DFT results

1. Ba2Se5Si in Cm: r2SCAN and r2SCAN+rVV10 electronic permittivity 5.62, ionic permittivity 7.36, refractive index 2.37, birefringence 0.107, reflectance below the gap 0.165, electronic polarisability 35.1 Å³ per formula unit
2. Ba6Zn6ZrS14 in I4/mcm, at 300 K: r2SCAN+rVV10 median free path (heat carriers) 19 nm, median speed (heat carriers) 2.4 km/s, median lifetime (heat carriers) 7.7 ps
3. Al3CaO7Y in Cmm2: r2SCAN meta-GGA strongest infrared line 794 cm-1, strongest infrared line's intensity 1057 km/mol, total infrared intensity 7866 km/mol, highest polar longitudinal frequency 968 cm-1
4. O6PdSrW in P312: r2SCAN meta-GGA mean phonon frequency (Sr) 124 cm-1, mean phonon frequency (Pd) 257 cm-1, mean phonon frequency (W) 168 cm-1, mean phonon frequency (O) 452 cm-1
5. AlAs2KO7 in P-1: r2SCAN meta-GGA strongest infrared line 904 cm-1, strongest infrared line's intensity 878 km/mol, total infrared intensity 6323 km/mol, highest polar longitudinal frequency 1000 cm-1
6. AlLaTe2 in Pm: r2SCAN and r2SCAN+rVV10 electronic permittivity 15.8, ionic permittivity 6.90, refractive index 3.98, birefringence 0.956, reflectance below the gap 0.358, electronic polarisability 23.3 Å³ per formula unit
7. In3ScSe6Y2 in C2/m: r2SCAN+rVV10 rms displacement at 298 K (Y, a) 0.092 Å, rms displacement at 298 K (Y, b) 0.093 Å, rms displacement at 298 K (Y, c) 0.115 Å, rms displacement at 298 K (Sc, a) 0.096 Å, rms displacement at 298 K (Sc, b) 0.095 Å, rms displacement at 298 K (Sc, c) 0.112 Å
8. orthorhombic perovskite F3NaNi: r2SCAN+U highest mode slope 6.0 cm-1/GPa, highest mode Gruneisen parameter 0.93, least Gruneisen parameter of modes from 50 cm-1 -0.1, bulk modulus 82 GPa
9. AuMgO2 in Cmmm: r2SCAN+SOC (remark: The undoped crystal's own electrons and holes change the coefficient by 10 μV/K or more up to 10²⁰ per cm³ at 300 K, up to 10²⁰ at 600 K and up to 10²¹ at 900 K, and the second set's often at heavier doping and lower temperature too. Those values, of which some even have their sign reversed, hang on the overlap, and on giving electrons and holes the same relaxation time. r2SCAN can close a real gap. HSE06 gives these bands a gap of 0.37 eV) undoped conductivity over relaxation time (a, 300 K) 15 ×10¹⁸ per Ω m s, undoped conductivity over relaxation time (a, 600 K) 20 ×10¹⁸ per Ω m s, undoped conductivity over relaxation time (a, 900 K) 24 ×10¹⁸ per Ω m s, undoped conductivity over relaxation time (b, 300 K) 11 ×10¹⁸ per Ω m s, undoped conductivity over relaxation time (b, 600 K) 11 ×10¹⁸ per Ω m s, undoped conductivity over relaxation time (b, 900 K) 11 ×10¹⁸ per Ω m s
10. Ba6O14Ru3 in P3: r2SCAN meta-GGA mean phonon frequency (Ba) 97 cm-1, mean phonon frequency (Ru) 219 cm-1, mean phonon frequency (O) 351 cm-1
11. BiO4Ta in Pnc2, holes: HSE06+SOC Seebeck coefficient at 900 K (doping 1e+18 per cm³) 819 μV/K, Seebeck coefficient at 900 K (doping 1e+19 per cm³) 620 μV/K, Seebeck coefficient at 900 K (doping 1e+20 per cm³) 422 μV/K, Seebeck coefficient at 900 K (doping 1e+21 per cm³) 227 μV/K
12. FeNa4O4 in P-1: r2SCAN+U volume 13.2 Å³ per atom [lab value: volume 13.48 Å³/atom (diffraction)]